First-principles data

1. rhombohedral Y4Sc5Zr2Rh9B16 in #166: r2SCAN crystallographic density D_x 6.78 g/cm^3, energy relative to competing phases 43 meV/atom, cohesive energy E_c 6.30 eV/atom, total DOS at the Fermi energy 0.38 per eV per atom
2. monoclinic Sr2ZnTl2Sn in #8: r2SCAN energy liberated on incorporation of N2 0.67 eV per molecule, gravimetric N2 uptake in the first step 1.8 %
3. orthorhombic WFe3 in #63: r2SCAN crystallographic density D_x 11.56 g/cm^3, energy relative to competing phases 152 meV/atom, cohesive energy E_c 5.34 eV/atom, total DOS at the Fermi energy 0.72 per eV per atom
4. monoclinic BaNi2HfO6 in #8: r2SCAN+U crystallographic density D_x 7.23 g/cm^3, energy relative to competing phases 54 meV/atom
5. Li3AlF6 in Pna21: r2SCAN0 calculated E_g (direct) 12.22 eV, crystallographic density D_x 2.93 g/cm^3, energy relative to competing phases -20 meV/atom
6. MnTeO3 in Pnma, start: HSE06: DFT (HSE06) bandgap of the HSE06 calculation used as input to G0W0 3.97 eV
7. hexagonal Fe3Te in #194: r2SCAN average volume per atom 15.8 Å^3/atom
8. BiCr2O5 in P212121: r2SCAN, by a search for non-collinear orders M_tot (noncollinear) 0.00 μB per formula unit
9. Fe4Mo2O9 in P-1: r2SCANh calculated E_g (direct) 1.10 eV, crystallographic density D_x 5.93 g/cm^3
10. cubic cobalt(II) oxide in #225: r2SCAN+U compression modulus 193 GPa [experiment: CoO (NaCl type, Fm-3m): bulk modulus = 185 GPa]
11. Bi3Mn4O6(O2)4 in P1: r2SCAN+U average volume per atom 13.5 Å^3/atom
12. monoclinic CaAl2TaS6 in #4: r2SCAN average volume per atom 22.5 Å^3/atom
13. c-boron nitride, compare: structure: RPBE RPBE equilibrium volume 6.05 Å^3/atom, E_form (GGA-RPBE) -1.006 eV/atom [experiment: volume = 5.91 Å³/atom (diffraction), formation enthalpy = -266.8 kJ/mol, or -1.383 eV/atom (cubic (c-BN), 298 K, fluorine combustion calorimetry)]
14. orthorhombic Cu2RhO2F in #63: r2SCAN magnetic moment per atom 0.00 Bohr magnetons per atom
15. Gd2SnO4 in P21/m: r2SCAN+rVV10 E_f -3.07 eV/atom
16. tetragonal CuFe2O2F4 in #136: r2SCAN+rVV10 magnetic moment per atom 0.00 Bohr magnetons per atom
17. monoclinic Au2SbI in #12: r2SCAN+rVV10 calculated band gap E_g 0.00 eV
18. monoclinic Cu2Hg2SiSe5 in #9: r2SCAN+rVV10 magnetic moment per atom 0.00 Bohr magnetons per atom
19. tetragonal ScB4 in #127: r2SCAN E_f -0.53 eV/atom
20. tetragonal MgBeTe2 in #122: r2SCAN+rVV10 E_f -0.71 eV/atom
21. tetragonal NiPd5Tl2H2 in #123: PBEsol compression modulus 168 GPa
22. CoSbO2(PO4) in P-1: r2SCAN+U+rVV10 magnetic moment per atom 0.00 Bohr magnetons per atom
23. orthorhombic scandium(III) telluride(100) in #70: r2SCAN+rVV10 surface energy σ 0.50 J m⁻²
24. cubic vanadium dioxide in #227: HSE06 calculated band gap E_g 1.24 eV [experiment: VO2 (monoclinic M1, P21/c): optical gap = 0.6 eV]
25. tetragonal CaCrO3 in #127: r2SCAN+U compression modulus 195 GPa [experiment: CaCrO3 (perovskite, Pnma): bulk modulus = 189 GPa (298 K, high-pressure x-ray diffraction)]
26. hexagonal AgGeSb2 in #194: r2SCAN+rVV10 E_f 0.23 eV/atom
27. CaScTe2 in P63/mmc: r2SCAN+rVV10 modulus of rigidity (G) 31 GPa, elastic modulus (E) 78 GPa
28. BiWO4 in P2/c: r2SCAN+U average volume per atom 13.2 Å^3/atom
29. monoclinic RuV2O5 in #14: HSE06 average volume per atom 10.1 Å^3/atom
30. monoclinic nickel tetrachloroaluminate in #15: the RPA on the spins' coupling (on r2SCAN+U's orbitals) (remark: too small to rank the orders) energy of antiparallel relative to parallel spins in the random phase approximation 0.0 meV per magnetic atom
31. orthorhombic TaVWCrAgAl in #38: r2SCAN max. atomic moment 2.94 Bohr magnetons, magnetisation μ_0M 0.16 T, magnitude of the spin polarization at the Fermi level 1 %
32. cubic titanium(IV) nitride in #227: r2SCAN E_f -1.57 eV/atom